Computed values

H2 I1 Na3(010) surface (No. 71), d_slab = 9.4 Å; hybrid DFT (HSE06); calculated smallest valence-to-conduction band gap at the same k-point 4.643 eV
L12 Ni3Ge (Pm-3m); DFT (r2SCAN); volume per atom 11.0 Å³ per atom
Hf1 In3 Pd4 (No. 139), neutral Pd vacancy defect, 32-atom host supercell, chemical potentials taken from the elemental phases; PET-OMAD-S (machine-learned potential); defect formation energy 1.38 eV
Pd3 Ti1(100) surface (No. 139), d_slab = 3.9 Å; r2SCAN+rVV10; electronic density of states near the Fermi level (within about 0.2 eV) 0.988 states/eV per atom
YScPd4Sn2 (R-3m); SCAN+rVV10; electronic density of states near the Fermi level (within about 0.4 eV) 0.452 states/eV per atom
ZrSnGeSiO8 (Pm); DFT (r2SCAN); ΔH_f -2.44 eV atom⁻¹
Ti3ZnN (P63/mmc); PET-OMAD-S (machine-learned potential); lowest zone-center optical phonon frequency (negative if imaginary) 94.44 cm⁻¹
Fe1 Se2 Tl1(100) surface (No. 12), d_slab = 5.1 Å; hybrid DFT (HSE06); largest on-site spin moment 2.809 μ_B
B1 Ir1 N1 Sr1 (No. 129); HSE12; calculated band gap E_g 0.00 eV
Ge2 N4 Si1 (No. 141), In on the Ge site, on 1 of 8 sublattice sites; MACE-MPA-0 (machine-learned potential); substitution energy 1.66 eV
kesterite Cu2ZnGeS4 (No. 82); hybrid DFT (HSE06); calculated largest spacing between adjacent energy levels near the Fermi level 1.961 eV; calculated occupied-unoccupied gap 1.961 eV; vs experiment: band gap = 2.25 eV (single crystal, spectroscopic ellipsometry at room temperature)
Mo1 S2 Se2 W1 (No. 26), free-standing 2D crystal, 2-layer slab; rev-vdW-DF2; cleavage energy E_cl 0.36 J/m²
Al1 Zr4(001) surface (No. 87), d_slab = 8.5 Å; DFT (LDA); electronic density of states near the Fermi level (within about 0.2 eV) 1.304 states/eV per atom
Rh1 Ta1 Zr2 (No. 123), neutral Rh-on-Zr antisite, 32 atoms per supercell; hybrid DFT (HSE06); electronic density of states near the Fermi level (within about 0.4 eV) 0.625 states/eV per atom
In5N2PAs2 (R3m), (11-20) surface, 5.9 Å film; hybrid DFT (HSE06); ionization energy 5.51 eV
Al1 As3 Ga2(10-10) surface (No. 157), d_slab = 12.0 Å; DFT (LDA); EA 4.22 eV
Sc1 Te1 Zr1(101) surface (No. 129), d_slab = 10.9 Å; r2SCAN+SOC; work function Φ 3.16 eV
Ba2 Ge1 O2 S2(010) surface (No. 11), d_slab = 15.3 Å; r2SCAN+D3(BJ); ionization energy 5.87 eV
Cu1 Lu1 Si1 (No. 194); r2SCAN+SOC; electronic density of states near the Fermi level (within about 0.4 eV) 0.337 states/eV per atom
Y3Ag2Al (P4/mmm), (110) surface, 7.5 Å film; DFT (PBEsol); electronic density of states near the Fermi level (within about 0.2 eV) 1.100 states/eV per atom
A15 Nb3Ge (No. 223), Re on the Nb site, on 1 of 24 sublattice sites; hybrid DFT (HSE06) (remark: doubtful: the cells may differ in a second way, such as a distortion that only some of them made, so their differences needn't come from the stated change); substitution energy -0.37 eV
Cu1 Ga6 Pd5 (No. 12), neutral Ga vacancy defect (8-fold site), 36 atoms per supercell; r2SCAN+SOC (remark: doubtful: the average over energy may be far from the value at the Fermi level itself, and can even change the other way); electronic density of states near the Fermi level (within about 0.4 eV) 0.285 states/eV per atom
Hf1 S2 Se2 Ti1 (No. 10), neutral Se-on-S antisite, 24 atoms per supercell; r2SCAN+D3(BJ); electronic density of states near the Fermi level (within about 0.4 eV) 0.132 states/eV per atom
ScNiSn (F-43m); PET-OMat-S (machine-learned potential); bulk modulus B 94 GPa